rev-vdW-DF2 gives monoclinic Ga2InSe3 (space group Cm) a me* of 0.07 m₀.
mBJ predicts that monoclinic Hg3MgS3Se (space group Pm) has a computed VBM–CBM gap of 1.2 eV.
DFT-PBE predicts that a trigonal CdMg2O4Zn(11-20) slab (space group P3m1) (8.2 Å thin film) (remark: doubtful: it includes the strain energy of another functional's geometry) has a specific surface energy of 1.1 J/m².
AM05 gives orthorhombic MoReS2Te2 (space group Imm2) an average DOS within approximately ±0.4 eV of the Fermi level of 0.434 states/eV per atom.
r2SCAN+SOC gives a Hf-for-Th substitution in orthorhombic B4ThTi (space group Cmmm) (site fraction 1/4) (remark: doubtful: it includes the strain energy of another functional's geometry) a ΔE_sub of 0.3 eV.
DFT-PBE predicts that 2H-AlCuO2 has a computed direct gap Eg,dir of 2.498 eV.
r2SCAN+rVV10 predicts that a Nb-for-W substitution in trigonal MoS2Se2W (space group P-3m1) (site fraction 1/6) (remark: doubtful) has a net μ_spin per cell of 0.270 Bohr magnetons and a largest single-site spin moment (m_max) of 0.058 Bohr magnetons.
DFT-PBEsol gives a neutral Si-on-C antisite (site 2 of 3) in a sheet of PbSi3C3Sn (32-atom cell) (remark: doubtful) an average DOS within approximately ±0.4 eV of the Fermi level of 0.177 states/eV per atom.
PBE+D3(BJ) gives a sheet of SnMoS4 (space group Cm) (2 layers) a cleaving energy of 0.5 J/m².
DFT-PBE predicts that the (010) surface of Ni2GeSi (space group Pmc21) (17.2 Å film) has a work function φ of 4.3 eV.
DFT-PBEsol gives a tetragonal AlCo2Ni(100) slab (space group I4/mmm) (5.3 Å thin film) an average nearest-neighbor distance of 2.438 Å, a distance between the top and bottom atomic planes of the slab of 3.652 Å and a closest atom–atom distance of 2.416 Å.
Stillinger-Weber (force field) gives orthorhombic Cd4HgSe2Te3 (space group Imm2) a compression modulus of 46 GPa.
DFT (LDA) gives a neutral Ca antisite on the Zn site in tetragonal BiCaFZn (space group P4/nmm) (relative to the pure elements, supercell of 32 atoms) (remark: doubtful: it includes the strain energy of another functional's geometry) a formation enthalpy of -1.3 eV.
HSE06@PBE gives a (0001) film of Ga2O3 (about 9 Å thick) a computed direct gap Eg,dir of 4.681 eV.
Experimentally, LiAsSe2 (Cc) has a volume of 21.74 Å³/atom (100 K, diffraction). PET-MAD-S 1.6 (machine-learned potential) gives LiAsSe2 (space group Cc) a volume per atom of 23 Å³ per atom.
PBE+D3(BJ) gives Sn2Te3Se (space group Cm) a volume per atom of 29 Å³ per atom.
DFT-PBE predicts that orthorhombic Ge2Si4Ta3 (space group C222) has a lowest zone-center optical phonon frequency (negative if imaginary) of 92.80 cm-1.
DFT-PBE predicts that a nanosheet of ClF3Y4 has a formation enthalpy of -2.2 eV/atom.
DFT-PBEsol predicts that Se substituting for P (3-fold site) in Au2P3 (space group C2/m) (1 in 18) has a ΔE_sub of 1.1 eV.
SevenNet-l3i5 (machine-learned potential) gives a neutral Ge vacancy (site 4 of 5) in SiGe5N8 (space group Pm) (28-atom cell, from the pure elements) a formation enthalpy of 9.1 eV.
DFT (LDA) gives an I-for-Se substitution in hexagonal SSeZr (space group P-6m2) (site fraction 1/8) (remark: doubtful: it includes the strain energy of another functional's geometry) a ΔE_sub of -0.7 eV.
DFT-PBEsol gives monoclinic BaO6SrTi2 (space group Cm) a cell parameter a of 5.593 Å, a cell length b of 5.584 Å and a unit cell dimension c of 7.891 Å.
rev-vdW-DF2 predicts that an As-for-Te substitution in trigonal MoSe3TeW (space group P3m1) (site fraction 1/4) has a cell parameter a of 3.348 Å, a unit cell dimension c of 13.22 Å, a ⟨d⟩ from the doped site to its 3 NNs of 2.568 Å and a relative change in volume per atom of -1.331 %.
PBE+D3(BJ) gives a sheet of In4Se3S (space group Cm) (1 layer) (remark: doubtful) an ionization potential (IP) of 6.0 eV.